Calculated properties

When Al6Ge5 [R-3c] is calculated with evGW0, the theoretical energy gap is 0.87 eV. We ran DFT (r2SCAN) on ZnSnAs2 [No. 166] and found that its formation energy is 0.01 eV/atom. Experimentally, ZnSnAs2 (I-42d) has a formation enthalpy of -58.6 kJ/mol, or -0.152 eV/atom. When the (110) surface of Sn3Ge [P-4m2] is calculated with DFT (r2SCAN), the surface energy γ is 0.68 J/m^2. We ran r2SCAN+rVV10 on the (001) surface of Sc4AsTe3 [I4/mmm] and found that its surface energy γ is 0.62 J/m^2. When the (010) InTeS surface [No. 14] is calculated with r2SCAN+rVV10, the surface energy γ is 0.43 J/m^2. When Ag2SiTe3 [No. 44] is calculated with r2SCAN+rVV10, the bulk modulus is 47 GPa. When ZnNi4O6 [No. 63] is calculated with DFT (r2SCAN), the net magnetization is 0.00 μB/atom. We ran hybrid DFT (HSE06) on Mg3MnTe4 [No. 115] and found that its theoretical smallest valence-to-conduction band separation at the same k-point is 3.28 eV. When the (111) antifluorite Na2O surface is calculated with DFT (r2SCAN), the ionization potential (IP) is 3.16 eV. We ran DFT (r2SCAN) on Pr3NiSi3 [No. 44] (remark: 4f moments left out; the magnetic order is undecided) and found that its net magnetization is 0.10 μB/atom. We ran DFT (r2SCAN) on the (111) Ca4Al6O12S surface [No. 217] (remark: may be polar) and found that its surface energy γ is 1.51 J/m^2. When Li2(BF4)F [No. 141] is calculated with r2SCAN+rVV10, the density is 2.55 g/cm³, the E_hull (compound itself excluded from the hull) is 32 meV/atom and the cohesive energy per atom is 4.92 eV/atom. When the (110) Rb2VO3 surface [No. 63] is calculated with DFT (r2SCAN), the surface energy γ is 0.44 J/m^2. When Ti3Te2 [I4/mmm] is calculated with DFT (r2SCAN), the shear modulus of elasticity is 25 GPa and the Young's modulus of elasticity is 62 GPa. When Ta3O8 [Pmma] is calculated with r2SCANh, the density is 7.59 g/cm³ and the E_hull (compound itself excluded from the hull) is 118 meV/atom. When chalcopyrite BeSiP2 is calculated with hybrid DFT (HSE06), the theoretical smallest valence-to-conduction band separation at the same k-point is 1.87 eV. When chalcopyrite AgInS2 is calculated with r2SCAN+rVV10, the shear modulus of elasticity is 13 GPa and the Young's modulus of elasticity is 38 GPa. When spinel HgCr2O4 is calculated with r2SCAN+U, the density is 7.44 g/cm³ and the E_hull (compound itself excluded from the hull) is 9 meV/atom. Experiment gives HgCr2O4 (Fd-3m) a density of 7540 kg/m³ (cubic F). When GdB3O6 [C2/c] is calculated with DFT (r2SCAN), the shear modulus of elasticity is 45 GPa and the Young's modulus of elasticity is 122 GPa. We ran r2SCAN+rVV10 on C2H9P2O6N [P-1] and found that its shear modulus of elasticity is 11 GPa and its Young's modulus of elasticity is 28 GPa. We ran r2SCAN+rVV10 on the (102) CuAlTe2 surface [No. 122] and found that its surface energy γ is 0.57 J/m^2. When the (011) Li3SrPd surface [No. 11] is calculated with DFT (r2SCAN), the work function Φ is 2.54 eV. We ran DFT (r2SCAN) on CoOs3 [No. 187] and found that its formation energy is 0.12 eV/atom. We ran DFT (r2SCAN) on ordered CdGe0.5Si0.5P2 [No. 82] and found that its bulk modulus is 78 GPa. We ran DFT (r2SCAN) on CeNi5 [No. 191] and found that its formation energy is -0.30 eV/atom. In the lab, CeNi5 (P6/mmm) shows a formation enthalpy of -168 kJ/mol (by direct synthesis calorimetry). We ran r2SCANh on NiCrTiS4 [No. 74] and found that its density is 3.92 g/cm³ and its E_hull (compound itself excluded from the hull) is 2 meV/atom. When Ca(N3)2 [No. 70] is calculated with DFT (r2SCAN), the density is 2.24 g/cm³, the E_hull (compound itself excluded from the hull) is 86 meV/atom and the cohesive energy per atom is 4.60 eV/atom. When it is measured, the density is 2.2 g/cm³. We ran r2SCAN+U on Cu5MgO8 [I-4m2] and found that its bulk modulus is 175 GPa. When diamond cubic Si [Fd-3m] is calculated with hybrid DFT (HSE06), the modulus of elasticity (HSE06) is 167 GPa, the shear modulus of elasticity is 68.7 GPa, the bulk modulus K at the HSE06 level is 98 GPa and the Poisson's ratio ν (polycrystalline) is 0.216. As measured, it has a Young's modulus of 160 GPa (diamond), a shear modulus of 66.5 GPa and a bulk modulus of 97.8 GPa (single crystal, 293 K, from single-crystal elastic constants). When Co9Se8 [Fm-3m] is calculated with DFT (r2SCAN) (remark: the magnetic order is undecided), the max. atomic moment is 1.28 μ_B, the μ0M is 0.02 T and the spin polarization ratio at the Fermi energy (absolute value) is 18 %. When Zr5Pb3 [No. 193] is calculated with DFT (r2SCAN), the cell volume per atom is 23.6 A^3/atom. As measured, Zr5Pb3 (P63/mcm) has a volume of 23.04 Å³/atom (diffraction). We ran HSE06+TS (on r2SCAN+rVV10's structures) on Al2CS [R-3m] (scheme: MBD-FI, parts: layers) and found that its exfoliation energy from HSE06 with the Tkatchenko–Scheffler correction is 29.2 meV/Å^2.